How well do first-principles methods describe GdMg3 (Fm-3m)?

Volume. Calculations give 24.69 Å³/atom with r²SCAN, 24.88 Å³/atom with PBE and 24.45 Å³/atom with r2SCAN+rVV10. Experiment gives 24.41 Å³/atom (diffraction).